{"formula": "BaMg2O3", "sg": "Immm", "case": "at 4 GPa", "xc": "HSE06+BSE", "binding energy E_bind of the lowest momentum-direct exciton [eV]": 0.564, "RI at 589 nm (incl. excitons)": 2.013}
{"formula": "niobium nitride (NbN)", "sg": "Cm", "xc": "DFT-r2SCAN", "mean bond length between the Nb site and its 5 nearest neighbours [Å]": 2.166}
{"formula": "γ-Si3N4", "sg": "Fd-3m", "case": "+2.4% uniaxial deformation along [001]", "observed": "unstrained Si3N4 (P63/m): volume 10.40 Å³/atom (295 K, diffraction)", "xc": "PET-OMAD-S (machine-learned potential)", "cell volume per atom [A^3/atom]": 8.4}
{"formula": "lead cadmium tin telluride (Pb3CdSn2Te6)", "sg": "Amm2", "xc": "MS-PBEl", "cell volume per atom [A^3/atom]": 32.6}
{"formula": "intermetallic MnRhPtAl", "sg": "F-43m", "xc": "MS0", "density of states N(E) averaged over approximately EF ± 0.2 eV [states/eV per atom]": 0.301, "mean Fermi velocity ⟨vF⟩ [10⁵ m/s]": 6.111, "degree of spin polarisation around EF [%]": 39.15, "largest local magnetic moment (spin contribution) [μ_B]": 3.937}
{"formula": "LaAuOSe", "sg": "P4/nmm", "xc": "DFT-PBEsol", "remark": "without LO-TO splitting", "highest phonon wavenumber at q = 0 (without LO–TO splitting) [cm-1]": 414}
{"formula": "vanadium tungsten silicide (V2WSi2)", "sg": "P4/mbm", "xc": "DFT-PBEsol", "cell volume per atom [A^3/atom]": 13.2}
{"formula": "SrPbBr2Cl2", "sg": "P-4m2", "xc": "r2SCAN+rVV10", "CBM effective mass [m0]": 0.45}
{"formula": "GaOCl", "sg": "P2_1/m", "xc": "PET-OMat-S+D3(BJ) (machine-learned potential)", "lowest optical phonon frequency at Γ (imaginary shown as negative) [cm-1]": 54.69}
{"formula": "cadmium cobalt oxide (CdCo3O4)", "sg": "R3m", "xc": "HISS", "remark": "not the ground state", "magnetic moment per atom [μB/atom]": 1.12}
{"formula": "calcium zinc oxide (CaZn5O6)", "sg": "C222", "xc": "DFT-HSE06", "theoretical band-gap energy [eV]": 2.89}
{"formula": "intermetallic Ta3TiMo2", "sg": "P4/mmm", "xc": "DFT-PBEsol", "lowest optical phonon frequency at Γ (imaginary shown as negative) [cm-1]": 54.02, "phonon-limited basal-plane resistivity at 300 K [micro-ohm cm]": 19.05, "ρc (phonon-limited, 300 K) [micro-ohm cm]": 44.01, "λe-ph": 0.826, "average distance an electron travels between collisions at 300 K [nm]": 3.693}
{"formula": "CaHOBr", "sg": "P6_3mc", "xc": "SevenNet-l3i5 (machine-learned potential)", "ΔHf [eV per atom]": -2.02}
{"formula": "Nb3Pd", "sg": "Pm-3n", "xc": "SCAN", "remark": "doubtful: it includes the strain energy of another functional's geometry", "ΔHf [eV per atom]": -0.21}
{"formula": "ordered In0.5Ga0.5", "sg": "P-6m2", "xc": "DFT-r2SCAN", "density of states N(E) averaged over approximately EF ± 0.2 eV [states/eV per atom]": 0.427, "mean Fermi velocity ⟨vF⟩ [10⁵ m/s]": 14.52}
{"formula": "lithium germanide (Li2Ge)", "sg": "Cmcm", "xc": "DFT-PBEsol", "remark": "without LO-TO splitting", "highest phonon wavenumber at q = 0 (without LO–TO splitting) [cm-1]": 407}
{"formula": "calcium ruthenium oxide (CaRuO4)", "sg": "I4_1/a", "xc": "r2SCAN+rVV10", "CBM effective mass [m0]": 1.96}
{"formula": "Sn2CSi5", "sg": "Cmm2", "xc": "PET-OMAD-S (machine-learned potential)", "GH [GPa]": 44.82, "Hill-averaged Young's modulus [GPa]": 114.8, "νH": 0.281, "empirical-model Hv [GPa]": 6.768, "polycrystalline longitudinal sound velocity [km s⁻¹]": 6.058, "polycrystalline shear wave velocity [km s⁻¹]": 3.344}
{"formula": "LaCu2Ga3", "sg": "P6/mmm", "xc": "TM", "cell volume per atom [A^3/atom]": 16.8}
{"formula": "LiC2O2", "sg": "C2/m", "xc": "HISS", "theoretical band-gap energy [eV]": 4.15}
{"formula": "Cu2MnSnOSe3", "sg": "Cm", "xc": "DFT-HSE06", "ΔHf [eV per atom]": -0.65}
{"formula": "HfAl2Mn3", "sg": "P4/mmm", "case": "+3.6% shear strain between [100] and [001]", "xc": "MACE-MPA-0 (machine-learned potential)", "remark": "without LO-TO splitting", "highest phonon wavenumber at q = 0 (without LO–TO splitting) [cm-1]": 264}
{"formula": "Nb2InC", "sg": "R3m", "xc": "r2SCAN+SOC", "cell volume per atom [A^3/atom]": 15.8}
{"formula": "rhodium arsenide (RhAs)", "sg": "P6_3/mmc", "case": "lattice parameters set to RhSb values", "xc": "DFT-PBEsol", "lowest optical phonon frequency at Γ (imaginary shown as negative) [cm-1]": -80.33}